First-principles data

InGaSe2 (space group R3m) by PBE+D3 (remark: without LO-TO splitting) -> highest zone-center phonon 268 cm⁻¹
arsenopyrite (iron sulfarsenide) by AM05 -> calculated band gap 0.79 eV; vs observed: band gap 0.78 eV
1T-HfS2 (space group P-3m1) by PBE+D3(BJ) -> electron effective mass 0.56 electron masses
Sc2Ge2Te5 (space group P-3m1, trigonal), (0001) plane strained biaxially by -3% by GW (G₀W₀@PBE) -> calculated smallest direct gap 1.176 eV
cubic perovskite calcium tin oxide by PBEsol -> lowest optical phonon at the zone centre (negative if imaginary) -143.0 cm⁻¹
Sr2Mn2O5 (space group P4/mmm), no spin by PBEsol -> volume 11.5 Å³ per atom; vs observed: Sr2Mn2O5 (Pbam): volume 12.58 Å³/atom (diffraction)
purple plague (AuAl2) (space group Fm-3m, cubic) by PBEsol -> density of states within about 0.2 eV of the Fermi level 0.303 states/eV per atom, mean Fermi velocity 10.98 10⁵ m/s, shear modulus (Hill average) 41.52 GPa, Young's modulus (Hill average) 111.2 GPa, elastic constant C11 154.1 GPa, elastic constant C12 95.64 GPa
Tl2TiF6 (space group P-3m1, trigonal) by LDA -> calculated smallest direct gap 3.648 eV